Calculated properties

## rock-salt lanthanum monosulphide
DFT (r2SCAN) results
bulk resistivity at room temperature: 18 μΩ cm
experimental value: resistivity 30 μΩ cm (NaCl type)

## Mo2NbW [Fm-3m]
DFT (r2SCAN) results
bulk resistivity at room temperature: 5 μΩ cm

## TiSi [Fm-3m]
DFT (r2SCAN) results
remark: doubtful
bulk resistivity at room temperature: 47 μΩ cm
experimental value: TiSi (Pnma): resistivity 63 μΩ cm (298 K)

## metallic silver [Fm-3m], biaxially strained by +1.5% in the (001) plane
DFT-PBEsol results
bulk resistivity at room temperature: 2 μΩ cm
experimental value: unstrained Ag (Fm-3m): resistivity 1.6 μΩ cm (bulk)

## 211 MAX phase AlNb2C
DFT-PBEsol results
bulk resistivity at room temperature: 16 μΩ cm
experimental value: resistivity 39 μΩ cm (211 MAX phase, 300 K)

## Nb2TaTi [P4mm], with the lattice vectors of TiTaW2
DFT (r2SCAN) results
remark: doubtful
bulk resistivity at room temperature: 41 μΩ cm

## rock-salt TiN [Fm-3m], +2.4% uniaxial strain along [111], other dimensions held
DFT (r2SCAN) results
bulk resistivity at room temperature: 19 μΩ cm
experimental value: unstrained TiN (Fm-3m): resistivity 25 μΩ cm (bulk)

## breithauptite (nickel monoantimonide), at 20 GPa
DFT (r2SCAN) results
bulk resistivity at room temperature: 6 μΩ cm

## molybdenum monoboride [P-6m2], with the lattice vectors of MoC
DFT-PBEsol results
remark: doubtful
bulk resistivity at room temperature: 28 μΩ cm
experimental value: unstrained MoB (β, Cmcm): resistivity 24 μΩ cm

## TaWSi [P3m1], on the lattice of TaNbSi
DFT-PBEsol results
bulk resistivity at room temperature: 36 μΩ cm

## Ti2CuGa [I4/mmm]
DFT-PBEsol results
bulk resistivity at room temperature: 23 μΩ cm

## In2Au [Fm-3m]
DFT-PBEsol results
bulk resistivity at room temperature: 8 μΩ cm
experimental value: resistivity 8 μΩ cm (295 K, quoted from Jan et al.)

## ZrNbSi [P3m1]
DFT-PBEsol results
remark: doubtful
bulk resistivity at room temperature: 24 μΩ cm

## hcp Zn [P63/mmc], +1.2% uniaxial strain along [11-20]
DFT-PBEsol results
bulk resistivity at room temperature: 6 μΩ cm
experimental value: unstrained Zn (P63/mmc): resistivity 6 μΩ cm (293 K)

## LiCa [Pm-3m]
DFT-PBEsol results
bulk resistivity at room temperature: 7 μΩ cm

## B2 YRh [Pm-3m]
DFT (r2SCAN) results
bulk resistivity at room temperature: 6 μΩ cm

## SnBa [Cmcm]
DFT-PBEsol results
remark: doubtful
bulk resistivity at room temperature: 67 μΩ cm

## B20 AlPt, at 1.5 GPa
DFT-PBEsol results
bulk resistivity at room temperature: 24 μΩ cm
experimental value: AlPt (cubic chiral B20 (FeSi type), P213) at ambient pressure: resistivity 51 μΩ cm (single crystal, 300 K, electrical transport)

## fcc aluminium, at 12 GPa
DFT (r2SCAN) results
bulk resistivity at room temperature: 1 μΩ cm
experimental value: Al (fcc, Fm-3m) at ambient pressure: resistivity 2.82 μΩ cm (293 K)

## Ti2CSn MAX phase [P63/mmc], -1% uniaxial strain along [0001]
DFT-PBEsol results
bulk resistivity at room temperature: 13 μΩ cm

## AlB2-type magnesium diboride, at 10 GPa
DFT-PBEsol results
bulk resistivity at room temperature: 5 μΩ cm
experimental value: MgB2 (AlB2 type, P6/mmm) at ambient pressure: resistivity 10 μΩ cm (300 K, clean sample)

## BaAu5 [P6/mmm]
DFT-PBEsol results
bulk resistivity at room temperature: 23 μΩ cm

## WHfN2 [P-6m2]
DFT-PBEsol results
remark: doubtful
bulk resistivity at room temperature: 35 μΩ cm

## AlB2-type yttrium diboride, biaxially strained by -3.6% in the (0001) plane
DFT (r2SCAN) results
bulk resistivity at room temperature: 13 μΩ cm
experimental value: unstrained YB2 (P6/mmm): resistivity 39 μΩ cm (298 K)